{"compound": "Zr6Pt7Ga16", "space_group": "No. 225", "method": "r2SCAN meta-GGA", "density [g/cm³]": 10.46, "energy above competing phases [meV/atom]": 63, "cohesive energy [eV/atom]": 4.83, "states at Fermi level [per eV per atom]": 0.34}
{"compound": "CsScO2", "space_group": "Pbca", "method": "r2SCAN meta-GGA", "net moment [μB per atom]": 0.00}
{"compound": "SrIr2B2", "space_group": "Fddd", "method": "r2SCAN meta-GGA", "density [g/cm³]": 10.72, "energy above competing phases [meV/atom]": -97, "cohesive energy [eV/atom]": 6.41, "states at Fermi level [per eV per atom]": 0.17}
{"compound": "LiCu5Mg3Zn4Al4Se16(11-2) surface", "space_group": "No. 1", "method": "r2SCAN meta-GGA", "surface energy [J/m²]": 0.46}
{"compound": "SrMgVO5", "space_group": "No. 19", "method": "r2SCAN+U", "density [g/cm³]": 3.88, "energy above competing phases [meV/atom]": 131}
{"compound": "MnRhP", "space_group": "P-62m", "experimental value": "saturation moment per atom 1 μB (4.2 K, magnetization)", "method": "r2SCAN meta-GGA", "net moment [μB per atom]": 0.00}
{"compound": "NiRuAl2", "space_group": "Fm-3m", "method": "r2SCAN meta-GGA", "volume [Å³ per atom]": 12.5}
{"compound": "CaAl2ThO6", "space_group": "No. 31", "method": "r2SCAN meta-GGA", "energy of formation [eV per atom]": -3.57}